With r2SCAN, we obtain for tetragonal Ta5Ge3 [I4/mcm, #140] an atomic volume of 16.5 Å³/atom.
With r2SCAN, we obtain for La2Ni9Sb [Cmmm] an atomic volume of 14.8 Å³/atom.
Calculations on monoclinic Sc2TiN3 [C2/m, #12] with r2SCAN yield an atomic volume of 10.6 Å³/atom.
With r²SCAN+rVV10, we obtain for zinc-blende boron phosphide [F-43m, #216] an atomic volume of 11.6 Å³/atom. As measured, it has a volume of 11.77 Å³/atom (diffraction).
With r2SCAN, we obtain for cubic Tb16FeP15 [Im-3m, #229] an atomic volume of 23.2 Å³/atom.
Calculations on trigonal MgGeTeO6 [P321, #150] with r2SCAN yield an atomic volume of 10.5 Å³/atom.
Calculations on G-phase Sc6Co16Si7 with r2SCAN yield an atomic volume of 12.7 Å³/atom.
With r²SCAN+rVV10, we obtain for orthorhombic lanthanum scandate [Pnma, #62] an atomic volume of 13.2 Å³/atom. Measurements on it find a volume of 13.31 Å³/atom (diffraction).
Calculations on ZnSnSb2 [I-42d] with HSE06 yield an atomic volume of 31.7 Å³/atom.
With r2SCAN, we obtain for tetragonal La7Ni16 [I-42m, #121] an atomic volume of 16.5 Å³/atom. In experiments on it, the volume is 17.06 Å³/atom (diffraction).
Calculations on triclinic MoZn7Ge8As12P4 [P1, #1] with r2SCAN yield an atomic volume of 22.0 Å³/atom.
Calculations on hexagonal TbRu3B2 [P6/mmm, #191] with r2SCAN yield an atomic volume of 13.1 Å³/atom. Experiment gives it a volume of 13.12 Å³/atom (diffraction).
With r²SCAN+U, we obtain for orthorhombic Li2NiO2 an atomic volume of 9.2 Å³/atom. Experiment gives it a volume of 9.39 Å³/atom (diffraction).
Calculations on trigonal Mg2ZnAs2 [P3m1, #156] with HSE06 yield an atomic volume of 20.1 Å³/atom.
Calculations on triclinic Mg4Ti5NbO16 [P1, #1] with r²SCANh yield an atomic volume of 11.1 Å³/atom.
With r2SCAN, we obtain for orthorhombic Pb3CrO6 [Cmc21, #36] an atomic volume of 17.3 Å³/atom.